Calculated properties

Within LDA, cadmium gallium sulfide [#82] is found to have an E_form of -0.8 eV per atom.
Al₄GaN₆Sc [#156] was studied in PBEsol, where its E_form equals -1.3 eV per atom.
Within LDA, IrGa3 [P42/mnm] (remark: doubtful: it includes the strain energy of another functional's geometry) is found to have an E_form of -0.3 eV per atom. When IrGa3 (P42/mnm) is measured, the formation enthalpy is -165 kJ/mol (298 K, direct synthesis calorimetry).
1T-FeCl2 [P-3m1] (started as octahedral (1T)) was studied in r²SCAN+rVV10 (remark: doubtful: it includes the strain energy of another functional's geometry), where its E_form equals -1.1 eV per atom. In the lab, FeCl2 (R-3m) shows a formation enthalpy of -341.8 kJ/mol (298 K, review of thermochemical data).
Co₄Fe₂InSi [#166] was studied in PET-OMat-S (machine-learned potential), where its E_form equals -0.2 eV per atom.
Within r²SCAN, WSiO4 [I-4m2] (remark: doubtful: it includes the strain energy of another functional's geometry) is found to have an E_form of -2.1 eV per atom.
Within rev-vdW-DF2, Hf3S4Se2 [P3m1] is found to have an E_form of -1.6 eV per atom.
Within MACE-MPA-0 (machine-learned potential), AlAsGa₂P₄ [#115] is found to have an E_form of -0.2 eV per atom.
Within PBE, O₅SiW [#38] (remark: doubtful: it includes the strain energy of another functional's geometry) is found to have an E_form of -2.0 eV per atom.
Within r²SCAN+rVV10, MoWSe6 [P4mm] (remark: doubtful: it includes the strain energy of another functional's geometry) is found to have an E_form of 0.2 eV per atom.
Within MACE-MPA-0 (machine-learned potential), Cu₆VZr [#25] is found to have an E_form of 0.0 eV per atom.
Al₄CoPt₃ [#146] was studied in PBEsol, where its E_form equals -0.9 eV per atom.
Within SCAN, AuGe₂SbTe₅ [#156] (remark: doubtful: it includes the strain energy of another functional's geometry) is found to have an E_form of 0.0 eV per atom.
Within MACE-MPA-0 (machine-learned potential), AlBN₂ [#8] is found to have an E_form of -1.0 eV per atom.
Within PBE+U, Ag₂MnO₈Se₂ [#15] is found to have an E_form of -1.1 eV per atom.
Within PBE+U, Al₈EuIr₄ [#139] is found to have an E_form of -0.7 eV per atom.